GaS, nanosheet, biaxial strain ε_∥ = +2.4%; DFT (PBE); mean distance to the nearest neighbour 2.388 Å; height between the outermost atoms 4.546 Å; shortest distance from S to its first shell of neighbours 2.388 Å; longest distance from S to its first shell of neighbours 2.388 Å
GaAlN2 (P3m1); SevenNet-l3i5+D3(BJ) (machine-learned potential); volume 10.9 Å³ per atom
orthorhombic BaCaRu2O6 (Imm2); DFT (PBE); density of states within about 0.2 eV of the Fermi level 0.391 states/eV per atom; spin polarisation near the Fermi level -56.07 %; largest spin moment on one atom 1.363 μB
zinc blende GaN; MACE-MPA-0 (machine-learned potential); shear modulus (Hill average) 97.86 GPa; Young's modulus (Hill average) 242.0 GPa; energy relative to the wurtzite structure 12.98 meV/atom; Poisson's ratio (Hill average) 0.236; Vickers hardness (empirical estimate) 14.78 GPa; longitudinal speed of sound in a polycrystal 6.901 km/s; vs expt.: Knoop hardness 1830 kgf/mm² (zincblende); GaN (F-43m): Young's modulus 293 GPa (film, Berkovich nanoindentation); GaN (P63mc): shear modulus 118 GPa, Poisson's ratio 0.255 (isotropic average of measured elastic constants), longitudinal speed of sound 7.8 km/s (from the single-crystal elastic constants)
Pb2ZrTiO6 (P4/mmm); r2SCAN+rVV10; formation energy -2.70 eV per atom
tetragonal Sr6SnPbO2 (P4/mmm), P4/mmm-ordered, unlike-pair fraction 33%; DFT (PBE); volume 27.9 Å³ per atom
monoclinic Ti3Ni5P4 (Pm); DFT (PBE); formation energy -0.93 eV per atom
trigonal SnPd4Te5Se5 (P3m1), uniaxial [1-100] strain of -0.75%; rev-vdW-DF2; density of states within about 0.4 eV of the Fermi level 0.497 states/eV per atom; energy relative to the unstrained cell 0.281 meV/atom; uniaxial stress, positive in tension -0.455 GPa
monoclinic HfTiGeSi3 (C2), +1% uniaxial deformation along [100], cell otherwise fixed; DFT (PBEsol); density of states within about 0.2 eV of the Fermi level 0.345 states/eV per atom; energy relative to the unstrained cell 1.391 meV/atom; uniaxial stress, positive in tension 2.829 GPa
SnBi2Se2Te2, nanosheet; HSE06 hybrid DFT (remark: doubtful); electron affinity 4.46 eV
monoclinic RbKH4N2 (Pm); PBE+D3(BJ); electron effective mass 0.41 electron masses
rhombohedral Ga7P4As3 (R3); DFT-LDA; hole mass (harmonic mean over directions) 0.147 m_e
orthorhombic Mo2RuCoSi2 (Pmmm), +2.4% biaxial strain parallel to (001); DFT (PBE); lattice constant a 3.934 Å; lattice constant b 4.219 Å; lattice constant c 5.719 Å; density 7.137 g/cm³; mean distance to the nearest neighbour 2.448 Å; shortest distance from Si to its first shell of neighbours 2.406 Å
ScGaN2 (R-3m); DFT (PBE); computed smallest direct gap 2.651 eV
trigonal Hf2ZrS3Se3 (P3m1), -1.5% biaxial strain parallel to (0001); r2SCANh; computed smallest direct gap 1.798 eV
TaNbO5 (Pmn21), -0.5% uniaxial strain along [010]; MACE-MPA-0 (machine-learned potential); energy relative to the unstrained cell 0.242 meV/atom; uniaxial stress, positive in tension -1.068 GPa
orthorhombic HfVB2 (Pmn21), keeping the HfTiB2 lattice; DFT (PBEsol); density of states within about 0.2 eV of the Fermi level 0.430 states/eV per atom
rhombohedral AlGaZnO4 (R3m), uniaxial [11-20] strain of +1.5%; DFT (PBE); mean transverse strain -0.568 %
clinopyroxene CaMgSi2O6, +2% biaxial strain parallel to (001); r2SCAN meta-GGA; volume 11.3 Å³ per atom; vs expt.: unstrained CaMgSi2O6 (C2/c): volume 10.96 Å³/atom (297 K, diffraction)
AgCu3Ni2Sn2 (R3m); MACE-MPA-0 (machine-learned potential); formation energy 0.05 eV per atom
CrSe2 (P-3m1), +0.75% biaxial strain in the (0001) plane; rev-vdW-DF2; density of states within about 0.2 eV of the Fermi level 0.580 states/eV per atom; mean Fermi velocity 3.744 10⁵ m/s; spin polarisation near the Fermi level 69.48 %; largest spin moment on one atom 2.496 μB; energy relative to the unstrained cell 0.741 meV/atom; mean in-plane stress, positive in tension 0.905 GPa
InGa3AlAs5 (R3m); PET-OMat-S (machine-learned potential); formation energy -0.32 eV per atom
Ge2Bi2Te5 (R3m), -0.5% biaxial strain in the (0001) plane; rev-vdW-DF2; strain normal to the (0001) plane 0.369 %
NiAs-type PtBi (P63/mmc); MACE-MPA-0 (machine-learned potential); volume 23.6 Å³ per atom; vs expt.: volume 22.13 Å³/atom (diffraction)